compound	space group	system	theory	result	experiment
lanthanum dititanate pyrochlore	-	uniaxial [110] strain of +1.5%	TPSS	theoretical minimum direct band gap 3.101 eV	unstrained La2Ti2O7 (monoclinic perovskite, P21): band gap 3.8 eV
CuIr	P4/mmm	-	SCAN	density of electronic states g(E) within roughly 0.2 eV on either side of the Fermi level 1.413 states/eV per atom; mean magnitude of the group velocity on the Fermi surface 3.679 10⁵ m/s	-
α-quartz silica	P3$_{1}$21	uniaxial [0001] strain of +1%	PBEsol	volume per atom 13 Å^3/atom	unstrained SiO2 (P3221): volume 12.55 Å³/atom (diffraction)
PbSi$_{2}$	P3m1	constrained to the SnSi$_{2}$ lattice	r2SCAN	average distance from each atom to its closest neighbor 2.435 angstrom; mean distance d$_{avg}$ of the 4 nearest atoms from the Pb site 2.615 angstrom	-
CdLi$_{6}$Cl$_{8}$	Fm$\bar{3}$m	-	PET-MAD-S 1.6 (machine-learned potential)	volume per atom 19 Å^3/atom	-
tetragonal barium titanate	P4mm	uniaxial [001] strain of -3%	PBE	theoretical minimum direct band gap 2.209 eV	unstrained BaTiO3 (P4mm): smallest direct gap 3.05 eV (298 K, optical absorption)
Mg2CdHgTe4	Cm	+1% biaxial strain in the (010) plane	HSE06@PBE	theoretical minimum direct band gap 1.524 eV	-
hafnium disulfide (HfS$_{2}$)	-	two-dimensional structure	PBEsol	electron affinity 5.2 eV	-
WCrScO$_{6}$	P321	-	PBE+U	max. atomic spin moment m$_{s}$ 2.940 μ_B	-
ordered Hg$_{0.5}$Zn$_{0.5}$Te	R3m	-	PET-OMAD-S (machine-learned potential)	volume per atom 31 Å^3/atom	-
tetragonal Ruddlesden-Popper Hf$_{2}$Sr$_{3}$O$_{7}$	I4/mmm	+1.6% (001) biaxial strain	PW91	conduction-band effective mass 0.51 m_e	-
orthorhombic lithium tetrabromoaluminate	Cmmm	-	PBE0	theoretical band gap 4.3 eV	-
AlGaO$_{3}$	P2$_{1}$	uniaxial [100] strain of +1.5%	HSE06@PBE	theoretical minimum direct band gap 5.122 eV	AlGaO3 (alloy, R-3c): band gap 6.45 eV (film, XPS energy-loss onset)
LaYSc2O6	R32	-	SevenNet-l3i5+D3(BJ) (machine-learned potential)	formation enthalpy -3.6 eV/atom	-
Ga$_{2}$In$_{2}$Sb$_{3}$F$_{3}$	R3	-	LDA	volume per atom 21 Å^3/atom	-
In2PAs	P3m1	-	PBE	volume per atom 28 Å^3/atom	-